Simulation summary

According to r²SCAN, Tb8P2Se7 in P-31m has a bulk modulus B0 of 72 GPa.

According to r²SCAN, Pd3CuZn2 in P4/mmm has a magnetic moment of 0.00 μB per atom.

According to r²SCAN+rVV10, ordered WSe1.5S0.5 in R3m has a formation energy per atom of -0.68 eV per atom.

At the r²SCAN+rVV10 level, Si2B11As in Cm shows a volumetric mass density of 3.02 g cm⁻³ and a cohesive energy of the solid of 6.00 eV per atom.

At the r²SCAN+U level, brannerite-type MgV2O6 in C2/m shows a computed E_gap of 3.02 eV.

At the r²SCAN level, TaIr3B4 in P63/m shows a formation energy per atom of -0.33 eV per atom.

According to r²SCAN, SiB4As3 in P-43m has a volumetric mass density of 4.57 g cm⁻³, an energy relative to the most stable decomposition products of 182 meV atom⁻¹, a cohesive energy of the solid of 4.74 eV per atom and a D(EF) of 0.20 per eV per atom.

According to r²SCAN, CaRe6Si4 in P-6m2 has a formation energy per atom of -0.16 eV per atom.

According to r²SCAN+U, CrVO4 in Pnc2 has a volumetric mass density of 4.73 g cm⁻³ and an energy relative to the most stable decomposition products of 33 meV atom⁻¹.

According to r²SCAN, NiRuAl2(210) in Fm-3m (no spin) has a vacuum work function of 4.33 eV.

According to r²SCAN+U, with HSE06's ε∞, Cr2Ti2O7 in P-1 has a highest zone-centre phonon wavenumber with the longitudinal-optical (LO) correction of 818 cm^-1 and a static birefringence Δn(0) of 1.56.

According to r²SCAN+U, TlTiVO5 in P212121 has a shear modulus G of 29 GPa and a Young's modulus E of 77 GPa.

According to optB86b-vdW, PbRe2O8 in P-3m1 has a formation energy per atom of -1.69 eV per atom.

According to r²SCAN, LuScAl2O6 in Pmn21 has a formation energy per atom of -3.58 eV per atom.

At the r²SCAN level, ScSe2 in Pnma shows a formation energy per atom of -1.50 eV per atom.

According to r²SCAN, CuZn2Te2I in P3m1 has a formation energy per atom of -0.43 eV per atom.

According to r²SCAN, orthorhombic RuB2 has a mean atomic volume of 9.0 Å^3/atom. In experiments on RuB2 (Pmmn), the volume is 8.97 Å³/atom (diffraction).

According to r²SCAN, Ta3SiC in Cmcm has a magnetic moment of 0.00 μB per atom.

According to r²SCAN+rVV10, Sc2NiCu(211) in Fm-3m (no spin) has a vacuum work function of 3.44 eV.

At the r²SCAN level, BaPbLuTaO6(01-15) in R3 shows a surface energy σ of 1.14 J/m2.

At the r²SCAN+rVV10 level, As2Te2Se in P21/c (temperature: 300) shows a r2SCAN Boltzmann-transport lattice thermal conductivity κl along the best-conducting direction at 300 K of 2.53 W/m-K, an isotropic average of the lattice thermal conductivity tensor at 300 K without isotopic disorder (phonon Boltzmann equation, r2SCAN meta-GGA) of 1.69 W/m-K, a four-phonon scattering fraction for heat-carrying modes at 300 K from the Boltzmann transport equation with r2SCAN of 8.7 %, a MFP below which phonons contribute 50% of κ_lat at 300 K (r²SCAN, BTE) of 23.9 nm, a κL along a at 300 K (BTE, r2SCAN) of 2.52 W/m-K and a BTE-calculated b-direction phonon thermal conductivity κph at 300 K in r2SCAN of 0.74 W/m-K.

According to r²SCAN, Y2Mo4O15(100) in P21/c has a surface energy σ of 0.44 J/m2.

At the PET-OMat corrected by r²SCAN, by classical dynamics level, Rb3KLi2Fe2F12 in Pn-3m (temperature: 800) shows a linear thermal expansivity α averaged over 300–800 K in molecular dynamics with a DFT-corrected ML force field of 42.4 ×10⁻⁶ K⁻¹.

At the r²SCAN level, Tb4As3 in I-43d shows a logarithmically averaged phonon energy ħω_log of 10.9 meV, a London magnetic penetration depth of the defect-free crystal from r2SCAN of 101 nm, a clean-limit coherence length (r2SCAN) of 40 nm, a relative spread of the superconducting gap Δk across the Fermi surface in r2SCAN of 28 % and a r2SCAN product λ⟨ω²⟩ of EPC constant and mean square phonon frequency of 137 meV².